Calculated properties

evGW0@r2SCAN run on YTlSnI6 [P312] finished: theoretical band-gap energy = 4.3 eV
HISS run on T′-lanthanum cuprate [I4/mmm], +1% biaxial strain in the (110) plane (remark: without LO-TO splitting) finished: highest-frequency Γ mode without LO–TO splitting = 515 cm^-1 [expt.: unstrained La2CuO4 (Cmce): highest zone-centre phonon 684 cm⁻¹ (10 K, infrared reflectance with Kramers-Kronig analysis)]